1. CaIn2Si2 in P4mm: PBEsol volume per atom 27.1 A^3/atom
2. niobium phosphide in P-6m2, hexagonal, under biaxial strain of -2.25% in the (10-10) plane: PET-OMAD-S (machine-learned potential) volume per atom 15.2 A^3/atom
3. cesium cobalt trichloride in R-3m, rhombohedral: WC (remark: not the ground state; doubtful: it includes the strain energy of another functional's geometry) E_form -1.20 eV atom⁻¹
4. CuAu-ordered Ga0.5Al0.5As, +2% [001] uniaxial strain, lateral dimensions fixed: PBE+D3(BJ) total energy per atom referenced to zero strain 3.036 meV atom⁻¹, axial stress under uniaxial loading (tensile positive) 2.097 GPa
5. intermetallic PdMg3 in Pm-3m, cubic: LAK volume per atom 18.6 A^3/atom [measured: PdMg3 (P63cm): volume = 19.39 Å³/atom (293 K, diffraction)]
6. PbCl2-type calcium fluoride, uniaxially strained by -3% along [010]: r2SCAN (remark: doubtful) direction-averaged hole mass m_h (harmonic mean) 2.397 m_e
7. δ-hafnium mononitride: r2SCAN mass density 13.93 g cm⁻³, nearest-neighbor distance averaged over all atoms 2.256 Å, length of lattice vector a 4.511 Å, mean distance d_avg of the 6 nearest atoms from the Hf site 2.256 Å [measured: density = 13840 kg/m³, or 13.84 g/cm³, a = 4.525 Å (rock-salt)]
8. cesium gold copper oxide Cs2AuCuO4 in Amm2, orthorhombic: PBEsol (remark: doubtful) length of lattice vector a 5.770 Å
9. GeSi3O8 in P2/m: PW91 calculated energy gap 3.55 eV
10. cubic perovskite magnesium metatitanate: PBEsol (remark: doubtful) direction-averaged hole mass m_h (harmonic mean) 1.388 m_e
11. In3BP4 in Pmmm: PBE+D3(BJ) D(E) averaged from about 0.2 eV below to about 0.2 eV above E_F 0.454 states/eV per atom
12. cobalt ruthenium silicide CoRu3Si8 in Pm-3m, cubic: PBEsol D(E) averaged from about 0.4 eV below to about 0.4 eV above E_F 0.533 states/eV per atom